DFT results

With PET-OMat-S (machine-learned potential), we obtain for Ca2Pd3Si (R-3m) (remark: without LO-TO splitting) an ω_max(Γ) of 262 cm^-1. Calculations on WMo2 (Cmmm) with PBEsol yield a λ of 0.371 and an electronic MFP λe (T = 300 K) of 13.25 nm. In the lab, Ge (P63/mmc) shows a = 3.986, c = 6.577 Å (nanostructure, synchrotron X-ray diffraction). In the lab, unstrained Ge (diamond, Fd-3m) shows a density of 5.35 g/cm³ (293 K). With r²SCAN, we obtain for lonsdaleite Ge (+3% uniaxial strain parallel to [1-100]) a lattice constant a of 4.078 Å, a length of lattice vector c of 6.575 Å, a crystallographic density Dx of 5.187 g/cm3, a mean nearest-neighbour distance of 2.464 Å, a minimum distance from Ge to its nearest neighbors of 2.464 Å and a largest Ge–ligand distance in the first coordination shell of 2.489 Å. With MACE-MPA-0 (machine-learned potential), we obtain for orthorhombic La2Co4Sb3As (Amm2) (remark: without LO-TO splitting) an ω_max(Γ) of 252 cm^-1. With r²SCAN, we obtain for rhombohedral In2Ga2AlN5 (R3m) a calculated electronic band gap of 0.86 eV. Calculations on monoclinic Mg2Mn2S3Te (Pm) with r²SCAN yield a calculated electronic band gap of 1.23 eV. With MACE-MPA-0 (machine-learned potential), we obtain for tetragonal In2Al2SbAs3 (P-4m2) (+1.5% strain along the [001] axis, no transverse cell relaxation) (remark: without LO-TO splitting) an ω_max(Γ) of 313 cm^-1. Experimentally, ZrO2 (P21/c) has a volume of 11.72 Å³/atom (diffraction). With rigid-ion Morse (force field), we obtain for rutile-type ZrO2 (P42/mnm) an average volume per atom of 12.8 Å3/atom. Calculations on MgCd4Te2Se3 (P1) with PBEsol yield an average volume per atom of 30.1 Å3/atom. With HSE06, we obtain for orthorhombic Y2Pt2Sn (Immm) a formation energy of -1.25 eV per atom. With PBEsol, we obtain for Mg3CaO4 (Pmmm) a Debye temperature from elastic constants of 822.3 K. Calculations on monoclinic Ba2Cu2HfSe3S2 (C2/m) with HSE06 yield a calculated electronic band gap of 0.97 eV.